According to vdW-DF3-opt1, Ca2 N1 Sb1 Zn1 [P21/m, No. 11] (-0.5% biaxial strain in the (100) plane) has a theoretical Eg of 0.18 eV. At the DFT-PBEsol level, RbAgPtF6 [P312] (remark: doubtful) shows a conduction-band effective mass of 5.01 m_e. According to MS-PBEl, C1 N1 [F-43m, No. 216] has a density of states within about 0.2 eV of the Fermi energy of 0.568 states/eV per atom, an average vF of 6.282 10⁵ m/s and an energy per atom referenced to the Pnnm structure of 2138 meV/atom. According to DFT-r2SCAN, Al2 Fe9 In1 [P-3m1, No. 164] has a density of states within about 0.4 eV of the Fermi energy of 0.515 states/eV per atom, a spin polarization near the Fermi level of -42.74 %, an elastic constant C11 of 267.8 GPa, an elastic constant C12 of 110.2 GPa, an elastic constant C13 of 70.80 GPa and an elastic constant C33 of 311.2 GPa. According to AM05, Ni2AuZn [I4/mmm] (-2.25% biaxial strain in the (001) plane) has an average vF of 3.038 10⁵ m/s. According to PET-OMat-S (machine-learned potential), Cd2 Hg5 S7 [R3m, No. 160] has a K0 of 50 GPa. According to DFT-HSE06, Cd2 Mg1 Te4 Zn1 [R3m, No. 160] (R3m order with 10% unlike pairs) has a ΔEf of -0.69 eV/atom. At the r2SCAN+rVV10 level, C20H8Cl2Mn2O8S2 [P-1, No. 2] shows a lattice parameter along the a axis of 8.087 Å, a b-axis lattice constant of 8.724 Å, a theoretical density of 1.921 g/cm3 and an average nearest-neighbor distance of 1.233 Å. When C20H8Cl2Mn2O8S2 (P-1) is measured, a = 8.247, b = 8.872, c = 9.558 Å (single crystal, 133 K, single-crystal X-ray diffraction, on the paper's own axes). At the M06-SX level, As1 Sb1 Zn1 [P3m1, No. 156] shows a density of states within about 0.2 eV of the Fermi energy of 0.290 states/eV per atom and an average vF of 10.34 10⁵ m/s. According to PBEsol+DMFT, Fe1 Ge1 Rh1 Ti1 [F-43m, No. 216] has a largest long-lived d-shell local moment in the paramagnetic state of 1.020 Bohr magnetons, a maximum short-time (τ = 0) d-shell moment of 1.878 Bohr magnetons and a quasiparticle mass renormalisation of 2.352. According to rev-vdW-DF2, Hf3 Se8 Zr1 [R-3m, No. 166] (remark: doubtful: the gap is so narrow that the bands may be inverted) has a hole eff. mass (directional harmonic avg.) of 0.243 m_e. At the DFT-HSE06 level, orthorhombic CdP2 shows a longest Cd–X distance (X = first-shell neighbor) of 2.620 Å. At the DFT-PBEsol level, In1 N5 Sc2 Y2 [Immm, No. 71] shows an atomic volume of 12.8 Å3/atom. According to DFT-HSE06, CsRb3Gd4Se8 [R-3m] has a K0 of 36 GPa. According to DFT-PBEsol, NiAs-type BaO [P63/mmc] has a K0 of 77 GPa. As measured, BaO (Fm-3m) has a bulk modulus of 72 GPa (powder). According to DFT-r2SCAN, La2Bi4O8BrCl [I4/mmm] has an atomic volume of 18.2 Å3/atom. According to rVV10, Fe1 Ga1 Mn1 V1 [F-43m, No. 216] (+2.4% uniaxial strain along [111]) has a magnetization M of 0.24 μ_B/atom. In experiments on unstrained Fe1 Ga1 Mn1 V1 (alloy, disordered L2_1-type Heusler, Fe/Mn mixed 50:50, Fm-3m), the saturation moment per atom is 0.23 μB (5 K, isothermal magnetization). At the PET-OMAD-S (machine-learned potential) level, Ag2 In2 S1 Te3 [C2, No. 5] shows a G_VRH of 13.87 GPa, a VRH-averaged elastic modulus E of 37.65 GPa, a Poisson's ratio (Voigt–Reuss–Hill average) of 0.357, a polycrystalline P-wave velocity of 3.262 km s⁻¹, an isotropic aggregate VS of 1.540 km s⁻¹ and an elastic Debye temperature θD of 165.1 K. According to DFT-r2SCAN, Cd1 Ni1 Pd1 Sc1 [F-43m, No. 216] has a density of states within about 0.4 eV of the Fermi energy of 0.594 states/eV per atom. According to DFT-r2SCAN, Mo1 Nb1 W3 [Fmm2, No. 42] has a lattice parameter along the a axis of 3.184 Å, a b-axis lattice constant of 4.508 Å, a length of lattice vector c of 22.63 Å, a theoretical density of 15.14 g/cm3, an average nearest-neighbor distance of 2.735 Å and a shortest Mo nearest-neighbour distance of 2.726 Å. According to DFT (LDA), Ge3 Pb1 Te4 [R-3m, No. 166] has a theoretical Eg of 0.45 eV. According to BEEF-vdW, Ca6 Ge1 O2 Si1 [P4/mmm, No. 123] (remark: doubtful: so small a gap may close between the k-points) has a theoretical Eg of 0.05 eV. In experiments on Ca6 Ge1 O2 Si1 (alloy, Pnma), the band gap is 0.84 eV (diffuse reflectance). According to WC, Au1 Ba1 Mg1 [P4/nmm, No. 129] (remark: doubtful: it relaxed to a cell whose proportions differ from the given one's by over 8%) has a lowest Γ-point phonon frequency excluding acoustic modes (imaginary reported as negative) of 53.89 1/cm. According to DFT-r2SCAN, In6AlAs6P [R3m] (-3% biaxial strain in the (0001) plane) has a theoretical Eg of 0.38 eV.